GFN1-xTB (tight binding) predicts that a neutral interstitial lithium atom (Li_i) in Mo3WS8 (P-6m2, #187) (48-atom simulation cell) has a computed widest band gap in the vicinity of the Fermi level of 0.994 eV and a computed energy gap between occupied and unoccupied states of 0.000 eV. DFT-HSE06 gives a neutral magnesium-on-aluminum antisite defect (Mg_Al) in Al2MgSiO6 (P-3m1, #164) (40-atom simulation cell) a computed widest band gap in the vicinity of the Fermi level of 3.490 eV and a computed energy gap between occupied and unoccupied states of 0.000 eV. Experimentally, GaP (F-43m) has a band gap of 2.24 eV (p-type). DFT-PBE predicts that a ruthenium-on-gallium substitution (Ru_Ga) in GaP (P3m1, #156) (1 of 18 replaced) has a computed widest band gap in the vicinity of the Fermi level of 0.297 eV and a computed energy gap between occupied and unoccupied states of 0.000 eV. In the lab, Ga5PAs4 (alloy, F-43m) shows a band gap of 1.62 eV (300 K). HSE06@PBE gives Ga5PAs4 (Cm, #8) a computed widest band gap in the vicinity of the Fermi level of 1.477 eV and a computed energy gap between occupied and unoccupied states of 1.477 eV. HSE06@PBE predicts that a neutral missing tellurium atom (v_Te) (site 1 of 2) in Ga4Te2SeS (P3m1, #156) (32-atom simulation cell) has a computed widest band gap in the vicinity of the Fermi level of 0.469 eV and a computed energy gap between occupied and unoccupied states of 0.469 eV. HSEsol gives a hafnium-on-titanium substitution (Hf_Ti) in TiSi3C4 (P-4m2, #115) (1 of 4 replaced) a computed widest band gap in the vicinity of the Fermi level of 1.726 eV and a computed energy gap between occupied and unoccupied states of 1.726 eV. r²SCAN+D3(BJ) gives a strontium-on-potassium substitution (Sr_K) in AgKO2 (Cmcm, #63) (25% Sr doping) a computed widest band gap in the vicinity of the Fermi level of 1.116 eV and a computed energy gap between occupied and unoccupied states of 0.015 eV. DFT-PBEsol gives a neutral Cs-on-Rb antisite in CsRbNaScF6 (F-43m) (40-atom cell) a computed widest band gap in the vicinity of the Fermi level of 7.122 eV and a computed energy gap between occupied and unoccupied states of 7.122 eV. DFT-HSE06 predicts that W2S3Te (P-3m1, #164) has a computed widest band gap in the vicinity of the Fermi level of 0.707 eV and a computed energy gap between occupied and unoccupied states of 0.707 eV. Measurements on undoped TiZnO3 (R-3) find a band gap of 3.1 eV. PBE+rVV10L gives an aluminum-on-zinc substitution (Al_Zn) in LiNbO3-type TiZnO3 (25% Al doping) a computed widest band gap in the vicinity of the Fermi level of 2.879 eV and a computed energy gap between occupied and unoccupied states of 0.000 eV. Measurements on ZrO2 (P21/c) find a band gap of 5.5 eV. HSE06@PBE predicts that baddeleyite (ZrO2) has a computed widest band gap in the vicinity of the Fermi level of 5.554 eV and a computed energy gap between occupied and unoccupied states of 5.554 eV. HSEsol predicts that HfSeS (P3m1, #156) has a computed widest band gap in the vicinity of the Fermi level of 1.400 eV and a computed energy gap between occupied and unoccupied states of 1.400 eV. DFT-HSE06 gives ZrHfS4 (P-3m1, #164) a computed widest band gap in the vicinity of the Fermi level of 1.459 eV and a computed energy gap between occupied and unoccupied states of 1.459 eV. In the lab, undoped AlN (adamantine, P63mc) shows a band gap of 6.2 eV (300 K). DFT-r2SCAN gives a carbon-on-nitrogen substitution (C_N) in wurtzite AlN (P63mc, #186) (4.17% C doping) a computed widest band gap in the vicinity of the Fermi level of 3.556 eV and a computed energy gap between occupied and unoccupied states of 0.963 eV. SCAN gives a neutral Al-on-In antisite in Al3InN4 (P-43m) (32-atom cell) a computed widest band gap in the vicinity of the Fermi level of 2.941 eV and a computed energy gap between occupied and unoccupied states of 2.941 eV. HSE03 gives a sheet of Si2AsP a computed widest band gap in the vicinity of the Fermi level of 2.341 eV and a computed energy gap between occupied and unoccupied states of 2.341 eV. DFT (LDA) gives a titanium-on-hafnium substitution (Ti_Hf) in ZrHfO4 (Cmmm, #65) (1 of 4 replaced) a computed widest band gap in the vicinity of the Fermi level of 2.636 eV and a computed energy gap between occupied and unoccupied states of 2.636 eV. GFN1-xTB (tight binding) predicts that an antimony-on-germanium substitution (Sb_Ge) (next to 3 Ge and 1 Si) in Ge7Si5 (P1, #1) (1 of 21 replaced) has a computed widest band gap in the vicinity of the Fermi level of 0.283 eV and a computed energy gap between occupied and unoccupied states of 0.000 eV. DFT-PBE predicts that a neutral missing chlorine atom (v_Cl) (site 2 of 2) in K4Cl3Br (R-3m, #166) (in-plane biaxial strain of +1%, (0001) orientation (pseudocubic {111}), 32-atom simulation cell) has a computed widest band gap in the vicinity of the Fermi level of 3.608 eV. DFT-PBE predicts that a sheet of Li2ReCl6 has a computed widest band gap in the vicinity of the Fermi level of 1.266 eV and a computed energy gap between occupied and unoccupied states of 1.266 eV. PBE0+D4 gives a phosphorus-on-sulfur substitution (P_S) in Ga2In2SSe3 (P3m1, #156) (1 of 4 replaced) a computed widest band gap in the vicinity of the Fermi level of 0.829 eV and a computed energy gap between occupied and unoccupied states of 0.000 eV. LAK predicts that Ga2InN3 (I-4m2, #119) has a computed widest band gap in the vicinity of the Fermi level of 1.419 eV and a computed energy gap between occupied and unoccupied states of 1.419 eV. PBE0@PBE predicts that nitratine (NaNO3) has a computed widest band gap in the vicinity of the Fermi level of 6.062 eV and a computed energy gap between occupied and unoccupied states of 6.062 eV. PBE+D3(BJ) gives Sn2GeSi3N8 (Imm2, #44) a computed widest band gap in the vicinity of the Fermi level of 1.258 eV and a computed energy gap between occupied and unoccupied states of 1.258 eV. DFT-PBE gives a neutral missing selenium atom (v_Se) (site 3 of 4) in ZnCd4Se4Te (Cm, #8) (30-atom simulation cell) a computed widest band gap in the vicinity of the Fermi level of 0.230 eV and a computed energy gap between occupied and unoccupied states of 0.230 eV. When TiHfO4 (orthorhombic, Pbcn) is measured, the optical gap is 3.42 eV (film, annealed, indirect allowed transition, XPS Hf:Ti 0.38:0.62, optical absorption). HSEsol gives TiHfO4 (C2/m, #12) a computed widest band gap in the vicinity of the Fermi level of 5.093 eV and a computed energy gap between occupied and unoccupied states of 5.093 eV. As measured, ZrBaO3 (Pm-3m) has a band gap of 5.3 eV (cubic perovskite). DFT-PBE gives cubic perovskite ZrBaO3 a computed widest band gap in the vicinity of the Fermi level of 3.118 eV and a computed energy gap between occupied and unoccupied states of 3.118 eV. PBE+SOC gives GeSi11 (P-4m2) a computed widest band gap in the vicinity of the Fermi level of 0.521 eV and a computed energy gap between occupied and unoccupied states of 0.521 eV. HSE06@PBE predicts that Hg3CdI3Br5 (Pmm2, #25) has a computed widest band gap in the vicinity of the Fermi level of 2.169 eV and a computed energy gap between occupied and unoccupied states of 2.169 eV. As measured, Cd0.5Zn0.5S0.5Se0.5 (wurtzite, P63mc) has a band gap of 2.45 eV (film, 300 K, optical transmission). DFT-PBEsol gives ZnCdSSe (P3m1, #156) a computed widest band gap in the vicinity of the Fermi level of 1.118 eV and a computed energy gap between occupied and unoccupied states of 1.118 eV. HSEsol gives a tin-on-titanium substitution (Sn_Ti) in BiTiLa2O6 (R3, #146) (1 of 4 replaced) a computed widest band gap in the vicinity of the Fermi level of 1.684 eV, a computed energy gap between occupied and unoccupied states of 1.438 eV, a net spin magnetization integrated over the cell of 4 μB and a max. atomic spin moment ms of 0.116 μB. DFT-HSE06 predicts that a neutral missing oxygen atom (v_O) (next to 3 Sn) in SnGeO4 (Pmn21, #31) (24-atom simulation cell) has a computed widest band gap in the vicinity of the Fermi level of 1.456 eV and a computed energy gap between occupied and unoccupied states of 1.456 eV.